Calculated properties

Within PBEsol+D3, Cd1 Mg2 O5 Zn2 (R3m) (ordered R3m structure with 10% unlike-atom pairs) (remark: doubtful: the gap is so narrow that the bands may be crossed or inverted) is found to have a calculated bandgap of 0.08 eV.

Within DFT-LDA, Fe1 Ni1 (Pm-3m) is found to have an average volume per atom of 10.6 A^3/atom. As measured, Fe1 Ni1 (P4/mmm) has a volume of 11.49 Å³/atom (diffraction).

Within PBE+D3(BJ), NbSSe (P-6m2) (-1.5% biaxial strain in the (0001) plane) (remark: doubtful) is found to have a N(E) within ~0.4 eV of EF of 0.687 states/eV per atom.

DyPtBi (F-43m) (-0.75% biaxial strain in the (001) plane) was studied in DFT (PBE), where its average volume per atom equals 25.7 A^3/atom.

Within GW (G0W0@PBEsol), Ca1 Mg2 Sb2 (P-3m1) (ε_biax = +1.5% in the (0001) plane) is found to have a calculated bandgap of 1.24 eV.

Within vdW-DF2, Ir1 O4 Ru1 (Cmmm) (ε_biax = -2.25% in the (100) plane) is found to have an average volume per atom of 11.1 A^3/atom.

Within PET-OMat-S (machine-learned potential), Co3 Fe1 Se8 (R-3) is found to have a K0 of 110 GPa.

Ag1 Co1 Ge2 La1 (I-4m2) was studied in PET-OMat-S (machine-learned potential), where its elastic stiffness c44 equals 56.31 GPa.

MgSiPAs (R3m) (+3% biaxial strain in the (0001) plane) was studied in LAK, where its calculated bandgap equals 0.00 eV.

K1 O3 Rb1 Sn2 (R-3m) (ε_biax = +0.8% in the (0001) plane) was studied in PBE+D3(BJ), where its average volume per atom equals 23.2 A^3/atom.

Hf3 N2 Zr1 (Amm2) (ε_biax = -2% in the (001) plane) was studied in DFT (PBE), where its longest Hf bond length in the first coordination shell equals 2.259 angstrom and its (001) out-of-plane strain equals 1.257 %.

Within PBEsol+D3(BJ), a sheet of AlSe (+0.75% uniaxial strain along a shortest lattice vector) is found to have a calculated bandgap of 1.56 eV.

Within revPBE, Ag1 H8 Li3 N4 (I-4) (remark: doubtful) is found to have a mh* (harmonic average over directions) of 2.597 m0.

Within DFT (PBEsol), Mo1 P1 (P-6m2) (ε_biax = +2.4% in the (0001) plane) is found to have a lattice constant a of 3.286 angstrom, a c-axis lattice parameter of 3.126 angstrom, a calculated density of 7.209 g/cm³, an average nearest-neighbor distance ⟨dNN⟩ of 2.458 angstrom, a shortest P–X distance (X in the first shell) of 2.458 angstrom and a longest P bond length in the first coordination shell of 2.458 angstrom. In the lab, unstrained Mo1 P1 (P-6m2) shows a density of 7.271 g/cm³ (X-ray). In the lab, unstrained Mo1 P1 (hP2, P-6m2) shows a = 3.23 Å.

Within PET-OMat-S (machine-learned potential), Ni1 Ru1 Si2 (P4/mmm) is found to have a G_VRH of 65.85 GPa, an E_Hill of 178.7 GPa, an elastic stiffness c11 of 298.6 GPa, an elastic stiffness c12 of 141.9 GPa, an elastic stiffness c13 of 173.9 GPa and an elastic stiffness c33 of 302.3 GPa.

Within PET-OMat-S (machine-learned potential), Ag1 Bi1 Cu3 In1 (P-6m2) (remark: without LO-TO splitting) is found to have a top zone-centre optical mode of 169 1/cm.